Calculated properties

## La4RhLi3 in No. 25, on the lattice of La4RhCu3
r²SCAN results
bulk modulus K: 38 GPa

## YTaN2O in No. 69
r²SCAN results
remark: doubtful: it includes the strain energy of another functional's geometry
formation energy from the elements: -2.1 eV atom⁻¹

## MnCu5As in No. 123, at 10 GPa
SCAN+rVV10 results
magnetic moment: 0.6 μ_B/atom

## B20 MnGe, -1% biaxial strain in the (111) plane
PBEsol results
magnetic moment: 0.9 μ_B/atom
observed: unstrained MnGe (cubic B20 (FeSi type), P213): saturation moment per atom 1 μB (ceramic, high-field magnetisation)

## MgZnS2 in P-4m2, +1.5% biaxial strain in the (001) plane, other dimensions held
GW (G0W0 from HSE06) results
calculated band-gap energy: 4.5 eV

## In2AlAs3 in No. 44
HSE06@PBE results
calculated band-gap energy: 1.0 eV

## Ti2Ir2CoCuAl2 in No. 115, spins up-up-down
LDA results
near-Fermi-level density of states (DOS, window half-width ≈ 0.4 eV): 0.643 states/eV per atom
spin polarization near the Fermi level: 2.87 %
largest single-site spin moment (m_max): 0.761 μB
total energy relative to the calculation initialised with parallel magnetic moments: 8.966 meV per Co atom

## MgIr8 in No. 139
MACE-MPA-0 (machine-learned potential) results
c44: 199.6 GPa
ν (Hill average): 0.284
longitudinal sound velocity vl (polycrystalline): 5.350 km/s
transverse elastic wave velocity in the polycrystal: 2.938 km/s
θD from the mean sound velocity: 400.0 K

## Hf2Ti2SnS10 in No. 12
PET-MAD-S 1.6+D3(BJ) (machine-learned potential) results
bulk modulus K: 38 GPa

## ordered In0.5Al0.5Cl3 in No. 5, +1.5% uniaxial strain along [100], other dimensions held
HSE06+D3 results
calculated band-gap energy: 5.2 eV

## Ti2CrIr2NiAl2 in No. 115
PET-OMat-S (machine-learned potential) results
lowest optical-branch frequency at the BZ center (negative for an imaginary mode): 109.0 cm-1

## In2CoSn in P63/mmc
MS-PBEl results
remark: doubtful: it includes the strain energy of another functional's geometry
formation energy from the elements: 0.2 eV atom⁻¹

## FePb2TaO6 in No. 87
PBEsol results
remark: not the ground state
formation energy from the elements: -1.8 eV atom⁻¹

## In4Al3P4As3 in No. 160, at 1 GPa
HSE06 results
calculated Eg^dir: 1.649 eV

## LuLiSn2 in No. 129
WC results
average volume per atom: 22 Å^3/atom

## MgCd3TeSe3 in Cm
PET-OMAD-S (machine-learned potential) results
average volume per atom: 29 Å^3/atom

## WMo2Se2Te4 in No. 156
vdW-DF-cx results
formation energy from the elements: -0.3 eV atom⁻¹

## Tl4F3Br in No. 47
r²SCAN results
average volume per atom: 26 Å^3/atom

## Mo2CrMn3 in No. 166
PBEsol results
average volume per atom: 12 Å^3/atom

## ordered Sc0.25Al0.75N in No. 160, -2.25% biaxial strain in the (11-20) plane
LDA results
reciprocal of the direction-averaged inverse hole effective mass: 1.089 m_e

## LiAu2 in Fd-3m, on the lattice of LiPt2
LDA results
near-Fermi-level density of states (DOS, window half-width ≈ 0.2 eV): 0.236 states/eV per atom

## Pb2CdSTe2 in I4/mmm
HSE06 results
calculated Eg^dir: 1.377 eV

## Hg6TeS3Se2, sheet, +2.4% biaxial strain in its plane
r²SCAN results
remark: doubtful
ionization energy: 5.7 eV

## Sc5Hf3C8 in R-3m
PBEsol results
near-Fermi-level density of states (DOS, window half-width ≈ 0.4 eV): 0.517 states/eV per atom

## FeAl4 in No. 87
PET-OMat-S (machine-learned potential) results
bulk modulus K: 117 GPa

## Au2In2Sb in No. 156, at 2 GPa
HSE06 results
calculated band-gap energy: 0.0 eV

## Cs2Rb2HgSb2 in No. 166, -1% biaxial strain in the (0001) plane
r²SCAN results
effective mass of electrons: 0.29 m_e

## WTi3S4Se4 in R3m
PBEsol results
formation energy from the elements: -1.0 eV atom⁻¹

## Mn16SnGe in C2/m, +1.2% uniaxial strain along [010]
HSE06 results
average volume per atom: 11 Å^3/atom

## LiLa2FeO6 in R-3, -2% biaxial strain in the (11-20) plane
r²SCAN results
remark: not the ground state; doubtful
effective mass of electrons: 1.45 m_e

## Co2NiAl in P4/mmm
PBEsol results
formation energy from the elements: -0.3 eV atom⁻¹

## Co10Au2In3Bi in Pmmm
MACE-MPA-0 (machine-learned potential) results
formation energy from the elements: 0.3 eV atom⁻¹